Calculated properties

DFT-LDA predicts that Na3LiS4 (sodium lithium sulfide) (P-3m1) (+1.2% isotropic strain within the (0001) plane) has a strain component in the direction normal to (0001) of -0.410 %.
GGA-PBE gives MgZnO2 (magnesium zinc oxide) (R3m) an ε(0) of 7.8.
GW (G₀W₀@PBE) gives Mg3PAs (Cmme) a calculated minimum direct band gap of 1.206 eV.
GGA-PBE predicts that Nb2AsP (Imm2) ([100] axis strained uniaxially by -1%) has a mean atomic volume of 16.8 Å^3/atom.
GGA-PBE predicts that disodium tungstate (Na2WO4) (Fd-3m) (+2.4% biaxial strain in (001), no Poisson relaxation) has an average electron effective mass of 0.56 mₑ.
GGA-PBEsol predicts that SbNbO4 (Pnna) has a ΔH_f of -2.17 eV per atom.
GGA-PBE gives MnSnSb (manganese tin antimonide) (Fddd) a ΔH_f of 0.04 eV per atom.
PET-MAD-S 1.6 (machine-learned potential) predicts that BaPtSb (barium platinum antimonide) (P-6m2) has a mean atomic volume of 29.8 Å^3/atom.
GGA-PBEsol gives Rb2PdF6 (Fm-3m) (-3% biaxial strain in the (001) plane, other dimensions held) a calculated minimum direct band gap of 2.166 eV.
GGA-PBEsol gives Pb2TiFeO6 (lead titanium iron oxide) (P4/mmm) a mean atomic volume of 11.6 Å^3/atom.
GGA-PBE gives KLiNb2O6 (potassium lithium niobium oxide) (R3) a lattice constant a of 5.357 angstrom, a unit-cell edge length c of 18.80 angstrom, a theoretical density of 3.496 g/cm3 and a mean nearest-neighbour distance of 1.989 angstrom.
PET-OMat-S (machine-learned potential) predicts that Si7C (P-43m) (-1.6% isotropic strain within the (111) plane) has a ΔE vs. the undeformed cell of 6.711 meV/atom and a mean in-plane normal stress in the tension-positive convention of -3.871 GPa.
MACE-MPA-0+D3(BJ) (machine-learned potential) predicts that Zn4Se3Te (Cm) (remark: without LO-TO splitting) has a highest phonon wavenumber at q = 0 (without LO–TO splitting) of 219 cm⁻¹.
GGA-PBE gives Sn2GeSi (Pmm2) a mean atomic volume of 29.2 Å^3/atom.
GGA-PBEsol predicts that titanium aluminide (TiAl) (P4/nmm) has a mean atomic volume of 16.1 Å^3/atom.
GGA-PBE gives Mg3ZnO4 (magnesium zinc oxide) (Pm-3m) ([111] axis strained uniaxially by -1.5%) an average electron effective mass of 0.27 mₑ.
MACE-MPA-0 (machine-learned potential) gives Sb4Si3O12 (I-43d) a ΔH_f of -2.19 eV per atom.
WC gives HfZrN2 (hafnium zirconium nitride) (P4/mmm) (-0.8% isotropic strain within the (001) plane) a calculated VBM–CBM gap of 0.00 eV.
DFT-LDA gives Pb2ScTaO6 (P4/mmm) (remark: doubtful) a directionally averaged hole effective mass (harmonic mean) of 0.466 mₑ.
HSE predicts that Cd4Te3Se (P-43m) has a calculated minimum direct band gap of 1.303 eV.
GGA-PBE gives TaMoC2 (tantalum molybdenum carbide) (P4/mmm) a density of states within about 0.2 eV of the Fermi energy of 0.453 states/eV per atom and a Fermi velocity averaged over the Fermi surface of 6.998 10⁵ m/s.
r²SCAN predicts that calcium sulphide (CaS) (Fm-3m) (constrained to the CaSe lattice) has an ε(0) of 15.0. When unstrained CaS (Fm-3m) is measured, the static permittivity is 9.3.
rSCAN gives Pb4SSeTe2 (Pm) (remark: doubtful) a directionally averaged hole effective mass (harmonic mean) of 0.164 mₑ.
r2SCAN+rVV10 gives VSnO4 (Cmmm) (at 3 GPa) a largest local magnetic moment (spin contribution) of 1.019 μ_B.
PBE+D4 gives defect chalcopyrite zinc indium selenide a mean atomic volume of 26.9 Å^3/atom. Experiment gives ZnIn2Se4 (I-4) a volume of 26.60 Å³/atom (diffraction).
GGA-PBE gives H2ZrTeO6 (R-3) (at 4 GPa) a mean atomic volume of 9.3 Å^3/atom.
MACE-MPA-0 (machine-learned potential) gives CdZnSSe (P3m1) (+3% biaxial strain in the (11-20) plane, other dimensions held) a ΔE vs. the undeformed cell of 15.87 meV/atom and a mean in-plane normal stress in the tension-positive convention of 3.147 GPa.
DFT-LDA gives Mg2STe (P3m1) a mean atomic volume of 27.4 Å^3/atom.
DFT-LDA gives GaAl5P3As3 (P3m1) an average electron effective mass of 0.34 mₑ.
GGA-PBEsol predicts that GeSi2 (Cm) has a lattice constant a of 20.26 angstrom, a lattice constant b of 3.904 angstrom, a unit-cell edge length c of 6.754 angstrom, a theoretical density of 3.397 g/cm3, a mean nearest-neighbour distance of 2.372 angstrom and a lattice angle β of the conventional cell of 109.4 °.
r²SCAN gives CrB-type HfAl (Cmcm) a mean atomic volume of 18.7 Å^3/atom.
GGA-PBE predicts that magnesium tin nitride (MgSnN2) (R3m) has a mean atomic volume of 14.5 Å^3/atom.